## Si2C (I-4m2, #119)
DFT (PBEsol) results
DOS near EF (about ±0.2 eV): 0.219 states/eV per atom

## CaMgP2Se6 (R3, #146), freestanding sheet, 3 layers
MGGAC results
CBM depth below vacuum: 3.88 eV

## YCo3Ga2 intermetallic (P6/mmm, #191)
PBEsol+DMFT results
max. long-lived d moment (PM state): 0.737 μ_B
maximum equal-time d-shell moment: 1.570 μ_B

## Ba5Ga intermetallic (P4/mmm, #123), (110) surface plane, 8.8 Å film
rVV10 results
electron work function: 2.69 eV

## sodium cobalt tin oxide (Na2CoSnO4) (P2/m, #10), point defect N_O (3-fold site), 1 in 16
r2SCAN+rVV10 results
net spin magnetization integrated over the cell: 13 μ_B
highest spin magnetic moment among all atomic sites: 2.727 μ_B

## scandium gallium aluminum nitride (Sc2GaAlN4) (Cm, #8), point defect B_Al, 1 in 4
HSE06 hybrid DFT results
calculated largest gap near EF: 3.272 eV
calculated highest occupied to lowest unoccupied eigenvalue gap: 3.272 eV

## Os2SiGe (P2_1, #4)
r2SCAN meta-GGA results
remark: doubtful: two programs disagree under PBEsol
k at 589 nm: 1.737

## Pd5Au intermetallic (C2/m, #12), (100) surface plane, 4.5 Å film
HSE12 results
calculated bandgap energy: 0.00 eV

## Co, thin (0001)-oriented layer, about 10 Å thick
r2SCAN meta-GGA results
total magnetic moment per atom: 1.83 μ_B/atom

## zirconium titanium niobium nitride (Zr3Ti3NbN7) (Cm, #8)
r2SCAN meta-GGA results
DOS near EF (about ±0.4 eV): 0.386 states/eV per atom

## MoSTe (Pnma), Bi substituting for Te, 1 in 8
r2SCAN+D3(BJ) results
unit-cell parameter a: 14.01 Å
b: 3.314 Å
unit cell dimension c: 5.737 Å
mean dopant-site bond length (CN = 3): 2.878 Å
change in average atomic volume: 0.032 %

## Be6NiZn intermetallic (R-3m, #166), point defect Fe_Be (next to 10 Be, 1 Ni and 3 Zn), 1 in 24
r2SCAN meta-GGA results
substitutional energy: 0.39 eV

## Ba2Mg2Sb3 (P-1), neutral Mg interstitial, 28-atom cell
DFT (PBEsol) results
calculated highest occupied to lowest unoccupied eigenvalue gap: 0.087 eV

## Sr-åkermanite (Sr2MgSi2O7) (P-421m), Ca substituting for Mg, 1 in 4
GW (G0W0 from r2SCAN) results
calculated largest gap near EF: 6.913 eV
calculated highest occupied to lowest unoccupied eigenvalue gap: 6.913 eV
experiment: undoped Sr2MgSi2O7 (P-421m): optical gap = 7.0 eV (roughly, between 10 K and room temperature, from the excitation spectra of Eu²⁺)

## Nb2RhCo2 intermetallic (P4/mbm, #127), (100) surface plane, 10.1 Å film
BEEF-vdW results
DOS near EF (about ±0.2 eV): 1.020 states/eV per atom

## Fe5Pt2Ni intermetallic (Pbam, #55), point defect V_Fe^{0} (site 3 of 3), 32-atom cell
r2SCAN meta-GGA results
DOS near EF (about ±0.4 eV): 0.691 states/eV per atom
near-EF spin polarization: -63.42 %
net spin magnetization integrated over the cell: 63.45 μ_B
highest spin magnetic moment among all atomic sites: 3.229 μ_B